Calculated properties

Formula & Symmetry & measured & Theory & Bulk modulus [GPa] \\
\hline
Hg2SSe & P3m1 & - & PET-OMAD-S (machine-learned potential) & 53 \\
V2CrFe & P4/mmm & - & SevenNet-l3i5 (machine-learned potential) & 135 \\
Si4GeC3 & P-43m & - & PET-OMAD-S (machine-learned potential) & 159 \\
Y3ScCu4 & Im-3m & - & PET-OMAD-S (machine-learned potential) & 76 \\
rock-salt ZrN & - & bulk modulus = 248 GPa & DFT-PBEsol & 271 \\
ε-In2S3 & - & In2S3 (I41/amd): bulk modulus = 57 GPa (powder, 300 K, synchrotron X-ray diffraction in a diamond anvil cell) & DFT-PBE & 71 \\
CoNiCu2 & I-4m2 & - & EAM (force field) & 146 \\
In2AlGa2As4Sb & Cm & - & PET-OMAD-S (machine-learned potential) & 56 \\
Mo4SSeTe6 & Pm & - & DFT (LDA) & 46 \\
YPtSb & F-43m & - & r2SCAN+rVV10 & 111 \\
Sc3In2GaN6 & R3 & - & MACE-MPA-0 (machine-learned potential) & 116 \\
Al6As5P & Cm & - & GFN1-xTB (tight binding) & 68 \\
MgZnSn2O6 & R3 & - & rigid-ion Morse (force field) & 149 \\
In5GaAl2P6As2 & Cm & - & SevenNet-l3i5 (machine-learned potential) & 59 \\
Ge5Si7 & R3 & - & MACE-MPA-0 (machine-learned potential) & 83 \\
HfWIr2O8 & Pmmm & - & MACE-MPA-0 (machine-learned potential) & 218 \\